Computed values

r2SCAN meta-GGA run on InGaPAs (R3m, no. 160), (0001) in-plane biaxial strain of +3.6% finished: E(ε) − E(0) = 27.28 meV per atom, average in-plane normal stress (+ tensile, − compressive) = 4.718 GPa
DFT (PBE) run on Sb4Bi3Br3 (C2/m, no. 12), P = 2 GPa finished: a-axis lattice constant = 22.77 angstrom, b-axis length = 3.975 angstrom, cell parameter along the c axis = 7.075 angstrom, density = 7.113 g/cc, mean distance to the closest neighbouring atom = 3.028 angstrom, shortest Bi–X distance (X in the first shell) = 3.002 angstrom
PBE+D3(BJ) run on rhombohedral antimony (remark: doubtful) finished: average DOS within approximately ±0.2 eV of the Fermi level = 0.075 states/eV per atom, energy per atom referenced to the Pm-3m structure = -39.11 meV per atom
DFT (PBEsol) run on silver aluminum telluride (Pm, no. 6), under uniaxial strain of +3% in the [100] direction finished: volume = 27.1 Å3/atom; vs measured: unstrained AgAlTe2 (I-42d): volume 29.31 Å³/atom (diffraction)